DFT results

When Ba₄Ca₄Zn₃Cd in Cm, monoclinic is calculated with vdW-DF-C09 (remark: doubtful: it includes the strain energy of another functional's geometry), the E_f is -0.02 eV/atom.
We ran PET-OMat-S (machine-learned potential) on TiTe₂ in P6₃mc, hexagonal (remark: doubtful: it includes the strain energy of another functional's geometry) and found that its E_f is -0.70 eV/atom. When TiTe2 (P-3m1) is measured, the formation enthalpy is -50.9 kcal/mol.
When YPdZn in P-62m, hexagonal is calculated with WC (remark: doubtful: it includes the strain energy of another functional's geometry), the E_f is -0.75 eV/atom.
When Mg3Ir2CuIn3 in P-62m is calculated with TM (remark: doubtful: it includes the strain energy of another functional's geometry), the E_f is -0.18 eV/atom.
We ran DFT-PBEsol on Mn₃Ni₂ in P4/mmm, tetragonal (remark: doubtful) and found that its E_f is 0.07 eV/atom.
We ran PET-OMat-S (machine-learned potential) on CsCaInBr6 in P312 and found that its E_f is -1.63 eV/atom.
When Sc₆C₂Bi₃ in I4/mmm, tetragonal is calculated with hybrid DFT (HSE06) (remark: doubtful: it includes the strain energy of another functional's geometry), the E_f is -0.78 eV/atom.
We ran MS0 on BaSi2 in P4332 (remark: doubtful: it includes the strain energy of another functional's geometry) and found that its E_f is -0.30 eV/atom. As measured, BaSi2 (Pnma) has a formation enthalpy of -140 kJ/mol (powder, Knudsen effusion vapour pressures).